Computed values

- BaTiNb2O8 (C2/m): AM05+U computed energy gap 3.40 eV
- Al4Ni2TaTi (Pmm2, No. 25): LDA computed energy gap 0.00 eV
- AgZrCd (P63/mmc, No. 194): WC computed energy gap 0.00 eV
- KBeSb (P-6m2): HSE06 computed energy gap 1.27 eV
- ordered Cs0.25Rb0.5K0.25F (Imm2, No. 44): HSE06 computed energy gap 6.70 eV
- GaRuSr2 (R3m, No. 160), +1.5% equibiaxial strain in (0001): r2SCAN computed energy gap 0.00 eV
- As2Se3 (P-3m1), at 2 GPa: HSE12s computed energy gap 0.78 eV; vs experimental value: As2Se3 (amorphous) at ambient pressure: optical gap = 1.7 eV (optical absorption edge)
- Hg3Cd3Se2Te2S2 (Cm, No. 8): LDA computed energy gap 0.00 eV
- GaCoFeCrC (Pmmm, No. 47): HSE06 computed energy gap 0.00 eV
- CsRbHCl (R3m), +0.8% biaxial strain in the (0001) plane: HSE06 computed energy gap 4.22 eV
- Rh5Ti (Cmmm, No. 65), under an applied pressure of 15 GPa: HSE06 computed energy gap 0.00 eV
- Sr2CrNbO6 (C2/m), +3% uniaxial strain along [010]: CAM-B3LYP (remark: not the ground state) computed energy gap 6.58 eV; vs experimental value: unstrained Sr2CrNbO6 (Fm-3m): band gap = 2.36 eV (diffuse reflectance)